[HSE06 hybrid DFT] Cs2LiAlCl6 (No. 225), +2.25% equibiaxial strain in (111), other strain components zero (remark: without LO-TO splitting): top optical phonon = 322 cm-1
[r2SCAN+rVV10] CdHgSb4S8 (C2/m): volume = 24.6 Å³/atom
[r2SCAN meta-GGA] SrMgZnGa2 (No. 119), under 1 GPa: volume = 21.5 Å³/atom
[r2SCAN meta-GGA] orthorhombic WP, +1% strain applied along the [100] axis: lattice constant a = 5.795 Å, lattice constant b = 3.261 Å, lattice constant c = 6.184 Å, density = 12.21 g/cm³, mean distance to the nearest neighbour = 2.467 Å, shortest distance from P to its first shell of neighbours = 2.467 Å; vs measured: WP (MnP-type orthorhombic, Pnma): a = 5.722, b = 3.243, c = 6.211 Å (300 K, Pnma setting, powder X-ray diffraction, on the paper's own axes); unstrained WP (MnP-type, Pnma): density = 12.3 g/cm³